DFT results

Task: estimate the HISS result for CdSn4Se5 in I4/m.
Answer: calculated smallest direct gap 0.632 eV

Q: What does r2SCAN give for Sb$_2$OS$_2$ in Cmc2$_1$, #36?
A: The calculated smallest direct gap is 0.749 eV.

When InS (orthorhombic, Pnnm) is measured, the smallest direct gap is 2.58 eV (single crystal, 10 K, optical absorption).
Task: estimate the OFR2 result for InS in R$\bar{3}$m, #166.
Answer: calculated smallest direct gap 0.989 eV

Q: What does HSE06 give for the (010) surface of Mg2CdZnS4 in Cm (8.0 Å film)?
A: The calculated smallest direct gap is 3.792 eV.

Q: What does HSE06 give for the (100) surface plane of YAgSSe in P2$_1$, #4 (12.5 Å thick film)?
A: The calculated smallest direct gap is 2.469 eV.

Task: estimate the HSE06 result for the (11$\bar{2}$0) surface plane of CaRu$_2$O$_6$ in P$\bar{3}$1m, #162 (10.4 Å thick film).
Answer: calculated smallest direct gap 0.531 eV

Q: What does PBEsol give for the (010) surface plane of AuGaTe$_3$ in P$\bar{1}$, #2 (6.4 Å thick film)?
A: The calculated smallest direct gap is 0.315 eV.

Q: What does HSE06 give for the (001) surface plane of BaCaSn in Pnma, #62 (19.1 Å thick film)?
A: The calculated smallest direct gap is 0.711 eV.

Q: What does HSE06 give for a thin (11$\bar{2}$0)-oriented layer of FrLuSe$_2$ (slab thickness of about 8 Å, surface indexed in the ordered cell)?
A: The calculated smallest direct gap is 2.807 eV.

Q: What does HSE06 give for KTcO$_3$ in P2$_1$/m, #11?
A: The calculated smallest direct gap is 2.509 eV and the hole mass (harmonic mean over directions) is 4.786 m_e.

Task: estimate the HSE06 result for a thin (100)-oriented layer of HgTlCl (~9 Å thick, indexed on the ordered crystal's axes, outermost Cl replaced by I).
Answer: calculated smallest direct gap 1.887 eV

Q: What does rev-vdW-DF2 give for an ultrathin sheet of 2H-MoSSe (layer count 2)?
A: The calculated smallest direct gap is 1.023 eV.

Experimentally, bulk Cu2O (Pn-3m) has a band gap of 2.2 eV (direct).
Q: What does HSE06 give for the (101) surface plane of Cu$_2$O in P4$_3$2$_1$2, #96 (10.5 Å thick film) (remark: doubtful: the cells may differ in a second way, such as a distortion that only some of them made, so their differences needn't come from the stated change)?
A: The calculated smallest direct gap is 1.752 eV.

Q: What does sX-LDA give for the (010) surface of AgInSeTe in Cc (13.3 Å film)?
A: The calculated smallest direct gap is 1.361 eV.

Task: estimate the PBEsol result for the (010) surface plane of ordered Sc$_{0.75}$Ga$_{0.25}$N in C2/m, #12 (7.8 Å thick film).
Answer: calculated smallest direct gap 0.682 eV

Q: What does LDA give for the (110) surface plane of ordered In$_{0.5}$Ga$_{0.5}$Bi in I$\bar{4}$2d, #122 (9.2 Å thick film)?
A: The calculated smallest direct gap is 0.247 eV.

Q: What does HSE06 give for the (100) surface plane of ordered GaP$_{0.2}$As$_{0.4}$Sb$_{0.4}$ in I$\bar{4}$m2, #119 (8.2 Å thick film)?
A: The calculated smallest direct gap is 1.172 eV.

Task: estimate the HSE06 result for an ultrathin sheet of InTaOBr$_4$ in C2, #5 (1-layer).
Answer: calculated smallest direct gap 2.135 eV and hole mass (harmonic mean over directions) 0.476 m_e

Q: What does HSE06 give for the (010) surface plane of ordered K$_{0.5}$Li$_{0.5}$Br in Cmcm, #63 (14.5 Å thick film)?
A: The calculated smallest direct gap is 5.246 eV.

Q: What does PBEsol give for the (010) surface plane of ordered Mg$_{0.5}$Cd$_{0.5}$S$_{0.5}$Se$_{0.5}$ in Pm, #6 (18.7 Å thick film)?
A: The calculated smallest direct gap is 1.924 eV.

Q: What does HSE06 give for a thin (001)-oriented layer of GeO$_2$ (roughly 10 angstroms thick)?
A: The calculated smallest direct gap is 3.800 eV.

Q: What does HSE06 give for the (010) surface of Ge3Se2Te in P21/m (10.1 Å film)?
A: The calculated smallest direct gap is 0.931 eV.

Task: estimate the HSE06 result for Li4BaBi2 in R-3m.
Answer: calculated smallest direct gap 1.200 eV and hole mass (harmonic mean over directions) 0.231 m_e

Q: What does HSE06 give for Ca$_3$Ag$_2$F$_8$ in P2/m, #10?
A: The calculated smallest direct gap is 4.454 eV.

Task: estimate the HISS result for the (100) surface of CdSbP in C2 (6.6 Å film).
Answer: calculated smallest direct gap 0.528 eV

Q: What does HSE06 give for NaLuO$_2$ in R$\bar{3}$m, #166?
A: The calculated smallest direct gap is 5.604 eV.

Task: estimate the HSE06 result for PbCd2Se3 in C2/c.
Answer: calculated smallest direct gap 1.394 eV

Task: estimate the LAK result for the (100) surface of HfSn2GeO8 in Cmmm (9.9 Å film).
Answer: calculated smallest direct gap 1.883 eV

Q: What does HSE06 give for the (001) surface plane of Cs$_2$BaI$_4$ in C2/m, #12 (9.3 Å thick film)?
A: The calculated smallest direct gap is 4.431 eV.

Task: estimate the HSE06 result for a thin (010)-oriented layer of Cs$_2$Se (~10 Å thick, outermost Cs replaced by Tl).
Answer: calculated smallest direct gap 2.735 eV

Q: What does HSE06 give for the (100) surface of Rb2PdSe2 in Immm (7.6 Å film)?
A: The calculated smallest direct gap is 1.209 eV.

Q: What does HISS give for the (100) surface plane of ordered Hg$_{0.4}$Zn$_{0.6}$Se in Imm2, #44 (8.2 Å thick film)?
A: The calculated smallest direct gap is 2.388 eV.